Simulation summary

Within r²SCAN, the radium osmium antimonide RaOs<sub>4</sub>Sb<sub>12</sub> in Im-3 is found to have a mass per unit volume of 9.72 g cm⁻³, a signed distance to the hull of all other phases (positive above) of -19 meV/atom, an E<sub>coh</sub> of 4.00 eV per atom and a N(E<sub>F</sub>) of 0.70 per eV per atom.
Within r2SCAN, of the electrons alone, at long wavelengths, RuAsP in P21/c is found to have a n<sub>max</sub> − n<sub>min</sub> of 0.604 and a refr. index of 4.310.
the strontium mercury silicide SrHgSi in P6<sub>3</sub>/mmc was studied in r²SCAN, where its transport spin polarization (negative if minority spins dominate) equals 0.0 %.
the silver scandium sulfide AgScS<sub>2</sub> in P6<sub>3</sub>mc was studied in r2SCAN+rVV10 (remark: without LO-TO splitting), where its highest phonon wavenumber at q = 0 (without LO–TO splitting) equals 374 1/cm.
the scandium tungsten nitride Sc<sub>2</sub>WN<sub>4</sub> in Fd-3m (temperature: 300, grain: 50) was studied in Boltzmann equation in PET-MAD, on a structure that the potential relaxed and DFT didn't, where its average κ<sub>L</sub> at 300 K (MLIP, BTE) equals 25.67 W/(m K), its κ<sub>L</sub> along the highest-κ<sub>L</sub> direction (BTE, MLIP, 300 K) equals 25.67 W/(m K), its LTC in the most thermally resistive direction at 300 K from the phonon Boltzmann equation with MLIP force constants equals 25.67 W/(m K), its ratio of κ<sub>L</sub> along the most conductive direction to that along the least conductive at 300 K (Boltzmann transport, ML interatomic potential) equals 1.00, its mean phonon thermal conductivity κ<sub>ph</sub> at 300 K for isotopically pure material (Boltzmann transport, machine-learned force field) equals 25.88 W/(m K) and its average phonon linewidth as a percentage of frequency at 300 K from a BTE calculation with a machine learning potential (MLP) equals 1.3 %.
Bi1 F6 K1 Rb2 in No. 12 was studied in HSE, where its V/N equals 21.3 Å^3/atom. When Bi1 F6 K1 Rb2 (Fm-3m) is measured, the volume is 20.56 Å³/atom (diffraction).
Within r2SCAN with spin-orbit coupling, by independent particles and with the shift to HSE06's gap, where absorption reaches 1 per μm, Br<sub>2</sub>Cl<sub>2</sub>Se in I-42m (gap: HSE06, wavelength: 589, thickness: 500) (remark: by direct transitions alone, 0.11 eV above the indirect gap) is found to have an absorption onset (α = 1 μm⁻¹) with SOC of 3.30 eV.
Ge<sub>2</sub>Hf<sub>2</sub>SeTe<sub>5</sub> in Cm was studied in r2SCAN+rVV10, where its V/N equals 29.7 Å^3/atom.